Experimentally, unstrained CoSi2 (Fm-3m) has a resistivity of 15 μΩ cm (single crystal, 298 K, high residual resistivity from defects). According to r2SCAN, CaF2-type cobalt disilicide (uniaxially strained by -3% along [111], zero transverse strain) has a phonon-limited resistivity at 300 K of 8.4 μΩ cm. According to r2SCAN, NbWTiC3 [No. 8] (remark: doubtful) has a phonon-limited resistivity at 300 K of 232.9 μΩ cm. At the PBEsol level, Ti2PtCuAl4 [No. 38] shows a phonon-limited resistivity at 300 K of 72.9 μΩ cm. At the r2SCAN level, MoRuGe [No. 187] shows a phonon-limited resistivity at 300 K of 14.4 μΩ cm. According to r2SCAN, Ta2AsP [Pmc21] (on the lattice of Mo2AsP) has a phonon-limited resistivity at 300 K of 38.7 μΩ cm. At the PBEsol level, TiTa2Ru5Al2 [No. 123] shows a phonon-limited resistivity at 300 K of 12.9 μΩ cm. According to r2SCAN, Ti4InAlC2 [No. 187] has a phonon-limited resistivity at 300 K of 11.9 μΩ cm. At the PBEsol level, LaTi2Si4 [No. 139] (in the unit cell of LaTi2Ga4) shows a phonon-limited resistivity at 300 K of 65.2 μΩ cm. At the r2SCAN level, TaRuIrCo [No. 47] shows a phonon-limited resistivity at 300 K of 13.0 μΩ cm. At the r2SCAN level, VMoP2 [Pmm2] (1 + 1 superlattice) shows a phonon-limited resistivity at 300 K of 19.5 μΩ cm. According to PBEsol, MoPt [No. 187] (in the unit cell of MoRu) has a phonon-limited resistivity at 300 K of 8.2 μΩ cm. At the PBEsol level, Mg2RhAl3 [No. 194] shows a phonon-limited resistivity at 300 K of 19.8 μΩ cm. At the r2SCAN level, Nb4WMo [P-3m1] shows a phonon-limited resistivity at 300 K of 11.2 μΩ cm. According to PBEsol, SrMgInAl2 [No. 44] has a phonon-limited resistivity at 300 K of 17.5 μΩ cm. At the r2SCAN level, Au6In [P4/mmm] (on the lattice of Au6Ag) shows a phonon-limited resistivity at 300 K of 11.8 μΩ cm. According to r2SCAN, MgMoPd6 [P4/mmm] has a phonon-limited resistivity at 300 K of 32.1 μΩ cm. At the r2SCAN level, Mg3Y3PtSi2 [No. 189] shows a phonon-limited resistivity at 300 K of 45.3 μΩ cm. According to PBEsol, Hf4PtCu [No. 123] has a phonon-limited resistivity at 300 K of 37.1 μΩ cm. According to r2SCAN, ScCuNiSn [F-43m] has a phonon-limited resistivity at 300 K of 26.6 μΩ cm. At the PBEsol level, Zr3Ga [Pm-3m] (on the lattice of Zr3Sn) shows a phonon-limited resistivity at 300 K of 37.0 μΩ cm. According to r2SCAN, CaZnAl [No. 129] has a phonon-limited resistivity at 300 K of 22.1 μΩ cm. At the PBEsol level, TaRu5 [No. 189] shows a phonon-limited resistivity at 300 K of 28.6 μΩ cm. According to r2SCAN, Ta2W2CN3 [No. 25] has a phonon-limited resistivity at 300 K of 21.1 μΩ cm. According to r2SCAN, MgLuScIn [No. 216] has a phonon-limited resistivity at 300 K of 23.4 μΩ cm. According to r2SCAN, CaPtN [No. 123] has a phonon-limited resistivity at 300 K of 4.5 μΩ cm. According to r2SCAN, YHfCu4 [No. 123] has a phonon-limited resistivity at 300 K of 22.9 μΩ cm. At the r2SCAN level, MgAuZn2 [No. 123] shows a phonon-limited resistivity at 300 K of 6.7 μΩ cm. At the r2SCAN level, Au2GaSb [No. 160] shows a phonon-limited resistivity at 300 K of 17.3 μΩ cm. At the r2SCAN level, MoW3 [P2/m] (on the lattice of TiW3) shows a phonon-limited resistivity at 300 K of 5.4 μΩ cm. At the r2SCAN level, ScMo5 [No. 123] shows a phonon-limited resistivity at 300 K of 14.2 μΩ cm. According to r2SCAN, Sr2CuN2 [No. 139] has a phonon-limited resistivity at 300 K of 34.0 μΩ cm. Measurements on unstrained Cu (fcc, Fm-3m) find a resistivity of 1.71 μΩ cm (300 K). According to r2SCAN, Cu [Fm-3m] (-1% uniaxial strain along [110]) has a phonon-limited resistivity at 300 K of 1.7 μΩ cm.